Simulation summary

compound & symmetry & system & method & calculated energy band gap [eV] & experiment \\
\hline
WSeTe & - & nanosheet, ε$_{biax}$ = +2.4% in plane & HSE06@PBE & 1.4 & - \\
cubic perovskite CaHfO$_3$ & - & at 12 GPa & DFT-PBEsol & 3.7 & - \\
VNbO$_4$ & #119 & - & DFT-PBEsol & 0.0 & - \\
LiHgB$_2$C$_2$ & #164 & at 4 GPa & r2SCAN+D3(BJ)-ATM & 0.0 & - \\
CdI2-type MgI$_2$ & - & +2.25% [1$\bar{1}$00]/[11$\bar{2}$0] shear strain & GW (G0W0 from LDA) & 5.0 & - \\
SnSiO$_4$ & #20 & +2% equibiaxial strain in (001), other strain components zero & B3LYP & 5.1 & - \\
TiNb$_4$CN$_4$ & #12 & - & DFT (LDA) & 0.0 & - \\
ThBi$_2$ & #129 & - & r2SCAN+SOC & 0.0 & - \\
CaSrO4 & I422 & +1.5% uniaxial strain along [001] & HSE06@PBE & 4.8 & - \\
SrV2O6 & Fm-3m & on the lattice of CaV2O6 & HSEsol & 0.8 & - \\
Ge$_2$C$_3$ & #160 & -1.5% (0001) biaxial strain & DFT (LDA) & 0.0 & - \\
CsRbBr$_8$ & #7 & - & AM05 & 2.1 & - \\
Ba$_2$Ag$_2$CTe & #187 & - & LDA (VWN) & 0.0 & - \\
Li$_2$CuCl$_3$ & #164 & - & PBEsol0 & 5.2 & - \\
ZrO2 & P42/nmc & - & AM05 & 3.9 & band gap 5.8 eV (tetragonal) \\
Ca$_3$PbO & #221 & in the Ba$_3$PbO lattice & DFT-PBEsol & 0.0 & - \\
SrH$_2$ & #62 & in the BaH$_2$ lattice & DFT-PBEsol & 2.9 & - \\
Li3GaN2 & I41/amd & - & DFT-PBE & 1.5 & Li3GaN2 (Ia-3): optical gap 4.15 eV (optical absorbance) \\
cotunnite (PbCl2) & Pnma & +0.8% uniaxial strain along [100] & HSE06@PBE & 4.8 & PbCl2 (Pnma): band gap 4.86 eV (probably a direct gap, at an unstated temperature, from optical spectra, on microcrystals embedded in NaCl) \\
GeSi$_2$N$_4$ & #9 & uniaxial strain ε = +0.8% along [100] & HSE06@PBE & 4.7 & - \\
rosiaite (PbSb$_2$O$_6$) & - & +1.6% (10$\bar{1}$0) biaxial strain & HSE06@PBE & 3.3 & unstrained PbSb2O6 (P-31m): band gap 3.54 eV (powder, UV-vis diffuse reflectance) \\
BePbSTe & #160 & uniaxial strain ε = +1.2% along [11$\bar{2}$0] & vdW-DF-cx & 0.0 & - \\
Sb$_2$Te$_3$ & #166 & -1.5% equibiaxial strain in (0001), other strain components zero & r2SCAN+rVV10 & 0.3 & unstrained Sb2Te3 (tetradymite, R-3m): band gap 0.3 eV (298 K) \\
Ge$_2$BiTaO$_6$ & #38 & - & HSE06@PBE & 3.1 & - \\
KAgBrI & #160 & at 1 GPa & DFT-PBE & 2.2 & - \\
NiCuAl2 & P4/mmm & +3% biaxial strain in the (001) plane & MS2 & 0.0 & - \\
Ba$_2$Pd$_4$PGe$_3$ & #99 & - & PW91 & 0.0 & - \\
Cr3FeSi4 & R3 & +3.6% biaxial strain in the (0001) plane, other dimensions held & DFT (LDA) & 0.0 & - \\
CsRbMg$_2$Cl$_6$ & #187 & -3% equibiaxial strain in (0001), other strain components zero & PBE0@PBE & 7.3 & - \\
Ge2BiSc3Te8 & Pm & - & DFT-HSE06 & 0.5 & - \\
WMoS4 & P-6m2 & - & DFT-PBEsol & 0.8 & WMoS4 (alloy, P63/mmc): band gap 1.4 eV (photoluminescence at ambient conditions) \\
anatase TiO$_2$ & #141 & -0.8% (100) biaxial strain & B3LYP & 3.8 & unstrained TiO2 (anatase, I41/amd): band gap 3.3 eV (approximate value) \\